At the r²SCAN level, an atomically thin sheet of 1T-HfS₂ (3-layer slab) shows a computed band gap of 1.44 eV. Measurements on bulk HfS2 (P-3m1) find a band gap of 2.06 eV (20 K, transmittance and thermoreflectance).
At the RPBE level, the (11-20) facet of Li₂FCl [#156] (thickness t = 14.2 Å) shows a computed band gap of 5.63 eV.
At the PBE+rVV10L level, the (001) facet of alpha-cristobalite SiO₂ (thickness t = 8.8 Å) shows a computed band gap of 3.53 eV. In experiments on bulk SiO2 (amorphous, fused silica), the band gap is 9.0 eV (298 K).
At the LAK level, ordered In₀.₅Ga₀.₃₇₅Al₀.₁₂₅N [#6] shows a computed band gap of 1.06 eV.
At the PBEsol level, the (010) facet of Ga₃As₂Sb [#9] (thickness t = 3.6 Å) shows a computed band gap of 1.53 eV.
According to PBE0@PBE, the (001) facet of SnS₂ [#227] (thickness t = 13.2 Å) has a computed band gap of 2.41 eV. In experiments on bulk SnS2 (hexagonal, P-3m1), the band gap is 2.22 eV (300 K).
According to PBE0@PBE, a sheet of δ-GaSe [P63mc] (3 layers) has a computed band gap of 2.79 eV. In the lab, GaSe (P63mc) shows a band gap of 3.0 eV (film, 2 layers, 77 K, scanning tunnelling spectroscopy).
At the HSE06 level, an atomically thin sheet of Sn₂TiS₆ shows a computed band gap of 1.43 eV.
At the HSE06@PBE level, the (10-10) facet of Ga₃LiNa₂S₃Se₃ [#157] (thickness t = 11.1 Å) (remark: doubtful: the cells may differ in a second way, such as a distortion that only some of them made, so their differences needn't come from the stated change) shows a computed band gap of 3.06 eV.
According to PBE, the (110) facet of zincblende Si₀.₅Ge₀.₅ (H-capped slab of thickness 6.0 Å) has a computed band gap of 1.55 eV. Experiment gives Si0.5Ge0.5 (alloy, amorphous) an optical gap of 1.45 eV (film, hydrogenated a-Si,Ge:H, about 50 at.% Ge, glow discharge, Tauc plot).
At the r²SCAN level, the (001) facet of ordered Hf₀.₂₅Zr₀.₇₅O₂ [#71] (thickness t = 3.5 Å) shows a computed band gap of 0.00 eV.
At the PBEsol0 level, Na₄SiGeS₅O [#8] shows a computed band gap of 3.95 eV.
According to HSE06@PBE, the (001) facet of Al₄GeO₈ [#12] (thickness t = 7.6 Å) has a computed band gap of 3.70 eV.
At the revPBE+D3 level, a sheet of Bi4SeS5 [Pm] (2 layers) shows a computed band gap of 0.70 eV.
At the HSEsol level, the (11-20) facet of Y₃C₂I [#164] (thickness t = 3.7 Å) shows a computed band gap of 0.37 eV.
According to HSE03, ordered Mg₀.₂Zn₀.₈S [#44] has a computed band gap of 3.33 eV.